Computed values

[PBEsol] Be6Te5S [#8]: orientationally averaged effective hole mass (harmonic average) = 0.307 mₑ, GH = 43.68 GPa, E_Hill = 107.0 GPa, frequency of the highest optical mode at Γ in the computed cell = 532.4 cm^-1, excess enthalpy over a mechanical mixture of F-43m BeS and F-43m BeTe = 37.04 meV atom⁻¹, VRH Poisson's ratio = 0.224
[SevenNet-0 (machine-learned potential)] B35 iron germanide: volume per atom = 14 Å^3/atom [lab value: FeGe (P213): volume 12.89 Å³/atom (diffraction)]
[PBEsol] KCrAs2S7 [#5], Br-for-S substitution (Br(S)) (site 1 of 4), 1 of 21 replaced: unit-cell edge length a = 8.991 angstrom, cell length b = 9.767 angstrom, lattice parameter c = 6.398 angstrom, avg. dopant–NN distance (2 neighbors) = 2.752 angstrom, ΔV/V (per-atom volumes) = 1.754 %
[PBE+rVV10L] Ge2BiSbTe2Se3 [#8] (remark: doubtful: it includes the strain energy of another functional's geometry): excess enthalpy over a mechanical mixture of Cm Ge2BiSbTe5 and Cm Ge2BiSbSe5 = 1.046 meV atom⁻¹
[PBE] ZrCuInBi [#129], (100) slab, 8.4-Å-thick slab: calculated Eg = 0.0 eV
[optB88-vdW] KMnBi [P4/nmm], neutral Mn vacancy, 24-atom cell (remark: doubtful: the moment doesn't fit the electron count, so bands are partly filled on this k-mesh): cell spin magnetic moment = 3.792 Bohr magnetons, highest spin moment of any atom = 4.048 Bohr magnetons
[PBEsol] zinc silicon nitride [#160], Al-for-Si substitution (Al(Si)), -1.6% biaxial strain in the (0001) plane (indexed on the ordered cell), 1 in 7 (remark: doubtful: it includes the strain energy of another functional's geometry): substitution energy = -0.6 eV
[r2SCAN] Cs2YAgF6 [#225], (110) slab, 6.6-Å-thick slab: specific surface energy = 0.3 J/m^2
[r2SCAN+D3(BJ)-ATM] Cd5MgS5Se [#157]: calculated minimum vertical band gap = 1.841 eV
[PBEsol] fcc gold, substitutional Pt (Pt(Au)), 1 of 27 replaced (remark: doubtful): electronic DOS in a window of about ±0.4 eV centered on the Fermi energy = 0.248 states/eV per atom
[PBE] Ru3Rh4 [#12], (100) slab, 8.9-Å-thick slab: electronic DOS in a window of about ±0.2 eV centered on the Fermi energy = 1.403 states/eV per atom
[PET-OMat-S+D3(BJ) (machine-learned potential)] HfZrS3Se [#8]: GH = 24.89 GPa, E_Hill = 60.73 GPa